Compound & Space group & System & measured & Method & Remark & Result \\
\hline
La$_{4}$Ag$_{3}$Cu (110) & P4/mmm & thickness t = 13.1 Å & - & DFT (r2SCAN) & - & work function φ 2.84 eV \\
Zr$_{3}$SnTe$_{8}$ & P6$_{3}$mc & - & - & optB88-vdW & - & density of states within about 0.4 eV of the Fermi energy 0.411 states/eV per atom \\
Au$_{3}$Cu & I4/mmm & - & Au3Cu (Pm-3m): volume 17.07 Å³/atom (diffraction) & EAM (force field) & - & V/N 15.7 Å3/atom \\
NbAu$_{2}$Ag & Cm & neutral V$_{\mathrm{Nb}}$ defect, 36-atom simulation cell, with respect to the elemental phases & - & DFT (r2SCAN) & - & energy of formation 1.26 eV \\
IrRh$_{4}$ (110) & I4/m & thickness t = 8.5 Å & - & DFT (r2SCAN) & - & density of states within about 0.2 eV of the Fermi energy 1.388 states/eV per atom \\
LiBeN (001) & P2$_{1}$/c & thickness t = 9.4 Å & - & r2SCAN+D3(BJ)-ATM & - & electron affinity (EA) 3.14 eV \\
Sc$_{10}$Ga$_{3}$Bi$_{3}$ & P$\bar{6}$2m & neutral Sc$_{\mathrm{Bi}}$ defect, 32-atom simulation cell, with respect to the elemental phases & - & DFT (r2SCAN) & - & energy of formation 3.15 eV \\
Al$_{2}$Ti$_{2}$GeO$_{9}$ & C2/m & N$_{\mathrm{O}}$ defect (site 1 of 7), on 1 of 18 sublattice sites & - & HISS & - & calculated largest energy gap near the Fermi level 4.011 eV; calculated energy of the lowest unoccupied state relative to the highest occupied state 4.011 eV; net spin magnetization integrated over the cell 1 μB; largest local spin magnetic moment μ$_{spin}$ 0.673 μB \\
Mg2Cu3Zn & P63/mmc & neutral Zn-on-Cu antisite, 36-atom cell, from the pure elements & - & DFT (PBEsol) & - & energy of formation -0.16 eV \\
Ru2BiO6 & P-31m & (11-20) surface, 10.4 Å film & - & hybrid DFT (HSE06) & doubtful: it includes the strain energy of another functional's geometry & E$_{surf}$ 0.77 J/m² \\
LaAg$_{4}$Sn & F$\bar{4}$3m & - & - & BEEF-vdW & - & formation energy -0.24 eV per atom \\
Mg$_{8}$La & - & (110)-oriented film, thickness ≈ 14 Å, indexed as {100} in the underlying cubic cell, Cd substituted for the outermost Mg & - & BEEF-vdW & - & density of states within about 0.2 eV of the Fermi energy 0.526 states/eV per atom \\
ZrSiO4 & I41/amd & Ni substituting for Zr, 1 in 6 & - & BEEF-vdW & - & net spin magnetization integrated over the cell 3.999 μB; largest local spin magnetic moment μ$_{spin}$ 1.846 μB \\
Sc6Se2Te3S & C2 & - & - & PET-OMAD-S (machine-learned potential) & - & incompressibility 74 GPa \\
Fe$_{2}$Co$_{2}$Ni (100) & I4mm & thickness t = 3.7 Å & - & HSEsol & - & calculated band gap 0.00 eV \\
ordered In$_{0.5}$Ga$_{1.5}$NAs & P3m1 & neutral V$_{\mathrm{In}}$ defect, 32 atoms/cell & - & rMS-RPBEl & - & largest local spin magnetic moment μ$_{spin}$ 0.093 μB \\
infinite-layer SrCuO$_{2}$ & - & - & - & r2SCAN+rVV10 & - & density of states within about 0.4 eV of the Fermi energy 0.178 states/eV per atom \\
Cd3Zn2Se3Te2 & P1 & Bi substituting for Se (next to 4 Cd), 1 in 9 & - & hybrid DFT (HSE06) & - & calculated largest energy gap near the Fermi level 0.895 eV; calculated energy of the lowest unoccupied state relative to the highest occupied state 0.000 eV \\
Gd2S3-type Sc2O3 & Pnma & (100) surface, 11.2 Å film & - & HISS & doubtful: it includes the strain energy of another functional's geometry & E$_{surf}$ 0.76 J/m² \\
SbSeCl & - & N$_{\mathrm{Se}}$ defect in a sheet, on 1 of 10 sublattice sites & - & mBEEF & doubtful & net spin magnetization integrated over the cell 0.500 μB; largest local spin magnetic moment μ$_{spin}$ 0.042 μB \\
ordered Sc$_{7}$Hf$_{0.5}$Ti$_{0.5}$ & Amm2 & - & - & optB88-vdW & - & density of states within about 0.4 eV of the Fermi energy 1.677 states/eV per atom \\
L21 ScCu$_{2}$Al (110) & - & thickness t = 4.3 Å & - & AM05 & - & work function φ 3.19 eV \\
PtTiNb$_{2}$S$_{8}$ & P3m1 & neutral S$_{\mathrm{i}}$ defect, 36 atoms/cell & - & DFT (PBEsol) & - & density of states within about 0.4 eV of the Fermi energy 0.376 states/eV per atom \\
V2MoGe2 & P4/mbm & - & - & DFT (r2SCAN) & - & incompressibility 192 GPa \\